formula & symmetry & lab value & functional & result \\
\hline
A-site-ordered perovskite LaCu$_{3}$Fe$_{4}$O$_{12}$ & - & ordered moment = 4 μB (for Fe, 50 K, neutron powder diffraction) & r2SCAN & largest atomic moment 3.37 μB; magnetisation 0.82 T; size of the spin polarisation at Fermi level 92 %; lead of parallel spins over the best other order 19 meV per magnetic atom \\
cubic NpPtBi & F-43m & - & r2SCAN & largest atomic moment 3.68 μB; magnetisation 0.00 T; size of the spin polarisation at Fermi level 0.0 %; lead of parallel spins over the best other order -18 meV per magnetic atom \\
FeCrO2(OH)2 & Fdd2 & - & r2SCAN & largest atomic moment 3.82 μB; magnetisation 0.54 T; lead of parallel spins over the best other order -139 meV per magnetic atom \\
Tl3Fe2Cl9 & P63mc & - & r2SCAN+U+rVV10 & largest atomic moment 3.96 μB; magnetisation 0.00 T; lead of parallel spins over the best other order -78 meV per magnetic atom \\
tetragonal FeTiSbO$_{6}$ & P4$_{2}$nm & - & r2SCAN+U & largest atomic moment 4.04 μB; magnetisation 0.00 T; lead of parallel spins over the best other order -10 meV per magnetic atom \\
monoclinic Eu$_{2}$Pt$_{2}$In & C2/c & - & PBE & largest atomic moment 6.72 μB; magnetisation 1.34 T; size of the spin polarisation at Fermi level 59 %; lead of parallel spins over the best other order 8 meV per magnetic atom \\
tetragonal chromium dioxide (CrO$_{2}$) & I-42d & CrO2 (rutile, P42/mnm): saturation magnetisation = 0.647 T (293 K) & r2SCAN+rVV10 & largest atomic moment 1.61 μB; magnetisation 0.49 T; size of the spin polarisation at Fermi level 100 %; lead of parallel spins over the best other order 26.7 meV per magnetic atom \\
rhombohedral LiEuS$_{2}$ & R-3m & - & r2SCAN & largest atomic moment 6.31 μB; magnetisation 0.82 T; size of the spin polarisation at Fermi level 100 %; lead of parallel spins over the best other order 8 meV per magnetic atom \\
MnH2BO3(OH) & P21 & - & PBE & largest atomic moment 3.94 μB; magnetisation 0.00 T; lead of parallel spins over the best other order -49 meV per magnetic atom \\
cubic Rh$_{2}$MnIn & Fm-3m & - & r2SCAN & largest atomic moment 4.01 μB; size of the spin polarisation at Fermi level 4 % \\
KGdTe4 & P4/nbm & - & r2SCAN+rVV10 & largest atomic moment 7.07 μB; magnetisation 0.00 T; lead of parallel spins over the best other order -3 meV per magnetic atom \\
Li2CuO2 & Immm & ordered moment = 0.963 μB (orthorhombic Immm, single crystal, for Cu, 2 K, single-crystal neutron diffraction), saturation moment per atom = 0.198 μB (single crystal, in a saturating field, 1.45 K, pulsed-field magnetization to 60 T) & r2SCAN & largest atomic moment 0.64 μB; magnetisation 0.00 T; lead of parallel spins over the best other order -4 meV per magnetic atom \\